Computed values

A substitutional gallium impurity at the platinum site in CuPtBa in P-6m2, hexagonal (1 in 8) was studied in HSE06, where its DOS within ~0.4 eV of EF equals 0.317 states/eV per atom. Within LDA, a neutral missing germanium atom in Co2CaSiGe in I4mm, tetragonal (25-atom cell, from the pure elements) (remark: doubtful: it includes the strain energy of another functional's geometry) is found to have a ΔEf of 3.6 eV. Within r²SCAN, ZnTi2N MAX phase is found to have a DOS within ~0.4 eV of EF of 0.492 states/eV per atom. Within HSE06, a neutral carbon interstitial in Co8WNbTa2 in P3m1, trigonal (36-atom cell, from the pure elements) (remark: doubtful: it includes the strain energy of another functional's geometry) is found to have a ΔEf of 0.5 eV. Within r²SCAN, NiCo3Fe12 in Pm-3m, cubic is found to have a DOS within ~0.4 eV of EF of 0.443 states/eV per atom, a spin polarization near EF of -39.13 %, a shear modulus (VRH average) of 97.68 GPa, an E_Hill of 249.7 GPa, a largest on-site spin moment of 2.917 μ_B and an orbital magnetic moment of the most magnetic element of 0.051 μ_B. Within r2SCAN+rVV10, an Al3ZnTi2(10-10) slab in P6_3/mmc, hexagonal (13.3 Å film) is found to have a work function φ of 4.2 eV. A neutral missing rhodium atom in Rh2BaF12 in P-1, triclinic (30-atom cell) was studied in PBE0-1/3 (remark: doubtful), where its computed width of the largest electronic gap close to EF equals 1.865 eV. a Mo2TaSi6(100) slab in C2/m, monoclinic (5.9 Å film) was studied in r²SCAN, where its work function φ equals 5.0 eV. Ga2MnO4 in C2/m, monoclinic was studied in HISS (remark: not the ground state), where its net magnetic moment μ equals 0.7 μ_B/atom. an Ag2Cr2SbS6(010) slab in C2/m, monoclinic (10.7 Å film) was studied in HSE06, where its computed bandgap equals 0.9 eV. Within r²SCAN, a substitutional arsenic impurity at the iron site in B2 FeCo in Pm-3m, cubic (1 in 16) is found to have an energy of substitution of 0.5 eV. a Ru5Ta2As(100) slab in Pbam, orthorhombic (13.5 Å film) was studied in r²SCAN, where its work function φ equals 4.2 eV. InRu4Sc5 in P4/mmm, tetragonal was studied in HSE06 (remark: doubtful: it includes the strain energy of another functional's geometry), where its enthalpy of formation equals -0.7 eV atom⁻¹. Within PBEsol, AlWSe4 in C2/m, monoclinic is found to have an enthalpy of formation of -0.5 eV atom⁻¹. Within HISS, a sheet of ZrSnS4 in C2/m (2 layers) is found to have an IP of 7.7 eV. Within rVV10, VCu2S4 in P-42m, tetragonal is found to have a lowest Γ-point phonon frequency excluding acoustic modes (imaginary reported as negative) of 75.30 1/cm. Within vdW-DF3-opt2, a sheet of ScSe2 in P-1 (3 layers) is found to have a computed bandgap of 1.3 eV. Within PBEsol, a CrLiRb2Br6(10-10) slab in P-3m1, trigonal (12.6 Å film) is found to have a surface energy σ of 0.1 J m-2. an InCu2Rh(100) slab in I-4m2, tetragonal (7.8 Å film) was studied in r2SCAN+SOC (remark: doubtful), where its DOS within ~0.2 eV of EF equals 0.506 states/eV per atom. Ca2In4O7N in P1 (middle pair) was studied in PBEsol, where its cell length a equals 5.594 Å, its unit-cell parameter b equals 6.434 Å, its unit-cell edge length c equals 10.82 Å and its shortest N···N pair distance d_min equals 3.217 Å. Within LDA, a VLaO4(001) slab in I4_1/a, tetragonal (11.9 Å film) is found to have a computed bandgap of 3.0 eV. Measurements on bulk VLaO4 (monoclinic monazite, P21/c) find a band gap of 3.5 eV (powder). Within r²SCAN, a TiZrN(100) slab in Pmn2_1, orthorhombic (7.9 Å film) is found to have an average nearest-neighbor distance of 2.061 Å, a film thickness (nucleus to nucleus) of 6.339 Å and a minimum nearest-neighbour distance of 1.939 Å. Within mBEEF, a RhIr4(10-11) slab in R-3m, rhombohedral (7.0 Å film) is found to have a computed bandgap of 0.0 eV. Within HISS, the (100) surface of KP in P212121 (12.0 Å film) (remark: doubtful: the gap is so narrow that the bands may be crossed or inverted) is found to have a computed bandgap of 0.1 eV. Within PBEsol, the (001) surface of Hf2Zr2C3 in P-1 (16.8 Å film) is found to have a work function φ of 3.1 eV. A substitutional gold impurity at the ruthenium site in Ga2ZnRuSc4 in R-3m, rhombohedral (1 in 4) was studied in r²SCAN, where its DOS within ~0.4 eV of EF equals 0.453 states/eV per atom. Within SevenNet-0 (machine-learned potential), Nb2Sr3O8 in R-3m, rhombohedral is found to have a C11 of 101.1 GPa, a C12 of 46.85 GPa, a C13 of 68.73 GPa, a C33 of 190.9 GPa, a C44 of -9.73 GPa and a maximum phonon frequency at Γ (simulation cell) of 850.1 1/cm. A substitutional vanadium impurity at the niobium site in InNb2 in I4/mmm, tetragonal (1 in 18) was studied in r²SCAN, where its DOS within ~0.4 eV of EF equals 0.811 states/eV per atom. Within r²SCAN, Bi4U3 in I-43d, cubic is found to have a DOS within ~0.4 eV of EF of 1.069 states/eV per atom, a spin polarization near EF of 47.89 % and a largest on-site spin moment of 2.471 μ_B. Experimentally, it has an ordered moment of 2.31 μB (Th3P4 type, for U, U5-6 sites, net moment along [001]). The (100) surface of Y2Rh2Zn in C2/c (9.5 Å film) was studied in r²SCAN, where its surface energy σ equals 1.4 J m-2. V substituting for Nb in fergusonite LuNbO4 in C2/c (1 in 4) was studied in WC, where its computed width of the largest electronic gap close to EF equals 2.798 eV and its computed energy of the lowest unoccupied state relative to the highest occupied state equals 2.798 eV. Within HSE06, a substitutional copper impurity at the hafnium site in Hf2Si in I4/mcm, tetragonal (6.25% Cu) is found to have a DOS within ~0.4 eV of EF of 0.438 states/eV per atom.